Computed values

With LDA (VWN), we obtain for RhNiAl$_{2}$ (space group No. 123) an electronic density of states near the Fermi level (within about 0.2 eV) of 0.437 states/eV per atom and a mean carrier speed at the Fermi energy of 4.541 10⁵ m/s.
With rev-vdW-DF2, we obtain for MnFeP$_{2}$S$_{6}$ (space group No. 5) an electronic density of states near the Fermi level (within about 0.2 eV) of 0.718 states/eV per atom, a near-E$_{F}$ spin polarization of -3.27 % and a largest local spin magnetic moment μ$_{spin}$ of 3.861 Bohr magnetons.
Calculations on Na$_{6}$SiTe (space group No. 187) with optB88-vdW (remark: doubtful: the cell isn't fully relaxed) yield an electronic density of states near the Fermi level (within about 0.2 eV) of 0.248 states/eV per atom.
Calculations on HgTe (space group No. 194) with r²SCAN+D4 (remark: doubtful) yield an electronic density of states near the Fermi level (within about 0.2 eV) of 0.176 states/eV per atom.
With DFT (PBE), we obtain for HfTi$_{2}$Si$_{2}$ (space group No. 139) (keeping the HfNi$_{2}$Si$_{2}$ lattice) an electronic density of states near the Fermi level (within about 0.2 eV) of 0.629 states/eV per atom.
Calculations on CdHg$_{2}$ (space group No. 191) with WC (remark: doubtful) yield an electronic density of states near the Fermi level (within about 0.2 eV) of 0.331 states/eV per atom and a mean carrier speed at the Fermi energy of 10.98 10⁵ m/s.
Experiment gives TaN (hcp) a Young's modulus of 575.6 GPa. Calculations on TaN (space group P63mc) with r2SCAN meta-GGA yield an electronic density of states near the Fermi level (within about 0.2 eV) of 0.177 states/eV per atom, a mean carrier speed at the Fermi energy of 2.792 10⁵ m/s, a G$_{Hill}$ of 78.92 GPa, a polycrystalline Young's modulus (Hill) of 215.2 GPa, a C11 of 345.6 GPa and a C12 of 172.9 GPa.
With DFT (PBE), we obtain for MnFePtNi (space group No. 47) (+0.8% uniaxial deformation along [100]) an electronic density of states near the Fermi level (within about 0.2 eV) of 1.100 states/eV per atom, a near-E$_{F}$ spin polarization of -39.23 %, a largest local spin magnetic moment μ$_{spin}$ of 3.324 Bohr magnetons, a strain energy per atom of 0.371 meV atom⁻¹ and a σ$_{uniaxial}$ (tensile > 0) of 1.119 GPa.
With DFT (PBEsol), we obtain for a freestanding sheet of NbSe$_{2}$ (+2% uniaxial strain along the shortest lattice vector) an electronic density of states near the Fermi level (within about 0.2 eV) of 0.871 states/eV per atom, a strain energy per atom of 2.834 meV atom⁻¹ and a 2D uniaxial stress σ (positive in tension) of 1.501 N/m.
Calculations on HfPd$_{2}$Te$_{4}$Se$_{2}$ (space group No. 156) with vdW-DF-cx yield an electronic density of states near the Fermi level (within about 0.2 eV) of 0.490 states/eV per atom.
Calculations on stannite-type Cu$_{2}$MnSnSe$_{4}$ ([001], [100] shear strain component = +5.4%) with DFT (PBEsol) yield an electronic density of states near the Fermi level (within about 0.2 eV) of 0.222 states/eV per atom, a near-E$_{F}$ spin polarization of 8.10 %, a largest local spin magnetic moment μ$_{spin}$ of 4.004 Bohr magnetons, a strain energy per atom of 5.463 meV atom⁻¹ and a shear component of the stress tensor of 1.393 GPa.
With optB88-vdW, we obtain for SnSeTe (space group No. 156) an electronic density of states near the Fermi level (within about 0.2 eV) of 0.600 states/eV per atom and a mean carrier speed at the Fermi energy of 6.838 10⁵ m/s.
With TPSS, we obtain for HgTiNSb (space group No. 156) (remark: doubtful) an electronic density of states near the Fermi level (within about 0.2 eV) of 0.121 states/eV per atom.
Calculations on AuAg$_{3}$Sn$_{4}$ (space group No. 10) with LAK yield an electronic density of states near the Fermi level (within about 0.2 eV) of 0.331 states/eV per atom.
In the lab, FeO (Fm-3m) shows an ordered moment of 4.03 μB (for Fe, for the composition Fe₀.₉₉O, at 8 K, by neutron diffraction, on a powder). Calculations on B1 FeO (NaCl-type starting structure) with DFT (PBEsol) yield an electronic density of states near the Fermi level (within about 0.2 eV) of 0.654 states/eV per atom, a mean carrier speed at the Fermi energy of 3.127 10⁵ m/s, a near-E$_{F}$ spin polarization of -93.16 % and a largest local spin magnetic moment μ$_{spin}$ of 3.604 Bohr magnetons.
Calculations on AuPb2 (space group I4/mcm) with r2SCAN meta-GGA yield an electronic density of states near the Fermi level (within about 0.2 eV) of 0.372 states/eV per atom.